{"compound": "HfW2O8", "space_group": "P-3m1", "method": "DFT-HSE06", "cell volume per atom [Å3/atom]": 17.5}
{"compound": "monoclinic Sc₃SiTe₂", "space_group": "No. 12", "method": "DFT-r2SCAN", "cell volume per atom [Å3/atom]": 23.9}
{"compound": "Sr(N3)2", "space_group": "Fddd", "method": "r²SCANh", "cell volume per atom [Å3/atom]": 14.9}
{"compound": "rhombohedral V₇Co₆ intermetallic", "space_group": "No. 166", "method": "DFT-r2SCAN", "cell volume per atom [Å3/atom]": 11.7}
{"compound": "orthorhombic rubidium tin arsenide (RbSn₃As₃)", "space_group": "No. 62", "method": "r²SCAN+rVV10", "cell volume per atom [Å3/atom]": 30.0}
{"compound": "Zr3Se", "space_group": "P42/n", "method": "r²SCAN+D4", "cell volume per atom [Å3/atom]": 20.5}
{"compound": "NbSe5", "space_group": "Cmcm", "method": "rev-vdW-DF2", "cell volume per atom [Å3/atom]": 24.8}
{"compound": "Mo2CrIr5", "space_group": "Amm2", "method": "DFT-r2SCAN", "cell volume per atom [Å3/atom]": 14.2}
{"compound": "Ta9O21(PO4)", "space_group": "I-4", "method": "DFT-r2SCAN", "cell volume per atom [Å3/atom]": 13.3}
{"compound": "monoclinic thallium vanadium oxide (TlV₃O₉)", "space_group": "No. 15", "method": "DFT-r2SCAN", "cell volume per atom [Å3/atom]": 17.4}
{"compound": "tetragonal neodymium aluminum selenide (Nd₅AlSe₄)", "space_group": "No. 87", "method": "r²SCAN+rVV10", "cell volume per atom [Å3/atom]": 27.2}
{"compound": "orthorhombic hafnium platinum silicide (HfPtSi)", "space_group": "No. 62", "expt.": "volume = 15.91 Å³/atom (diffraction)", "method": "DFT-r2SCAN", "cell volume per atom [Å3/atom]": 16.0}
{"compound": "tetragonal tantalum sulfide (Ta₅S₂)", "space_group": "No. 139", "method": "rev-vdW-DF2", "cell volume per atom [Å3/atom]": 16.9}
{"compound": "K3Ca(BO3)2", "space_group": "P-3m1", "method": "DFT-r2SCAN", "cell volume per atom [Å3/atom]": 15.4}
{"compound": "cubic silver niobium telluride (Ag₃NbTe₄)", "space_group": "No. 215", "method": "r²SCAN+rVV10", "cell volume per atom [Å3/atom]": 31.8}
{"compound": "cubic hafnium tantalum nitride (HfTa₃N₄)", "space_group": "No. 221", "method": "DFT-r2SCAN", "cell volume per atom [Å3/atom]": 10.8}
{"compound": "orthorhombic Ca₃Sn₅ intermetallic", "space_group": "No. 63", "method": "DFT-r2SCAN", "cell volume per atom [Å3/atom]": 28.3}
{"compound": "Y3Ge3Si2", "space_group": "Fdd2", "method": "DFT-r2SCAN", "cell volume per atom [Å3/atom]": 20.9}
{"compound": "monoclinic zinc titanium niobium oxide (ZnTiNb₂O₈)", "space_group": "No. 15", "method": "r²SCAN+rVV10", "cell volume per atom [Å3/atom]": 10.9}
{"compound": "monoclinic Ba₆Rh₂Ag intermetallic", "space_group": "No. 12", "method": "DFT-r2SCAN", "cell volume per atom [Å3/atom]": 45.6}
{"compound": "tetragonal FeCa₂O₃Br", "space_group": "No. 129", "method": "DFT-r2SCAN", "cell volume per atom [Å3/atom]": 15.8}
{"compound": "wurtzite ZnSe", "space_group": "P63mc", "expt.": "volume = 22.39 Å³/atom (diffraction)", "method": "DFT-r2SCAN", "cell volume per atom [Å3/atom]": 22.8}
{"compound": "tetragonal strontium gallium tantalum oxide (Sr₂GaTaO₆)", "space_group": "No. 87", "expt.": "volume = 12.27 Å³/atom (298 K, diffraction)", "method": "DFT-HSE06", "cell volume per atom [Å3/atom]": 12.2}
{"compound": "trigonal rubidium cadmium indium arsenide (RbCdInAs₂)", "space_group": "No. 156", "system": "ISPIN = 1", "method": "r²SCAN+rVV10", "cell volume per atom [Å3/atom]": 28.9}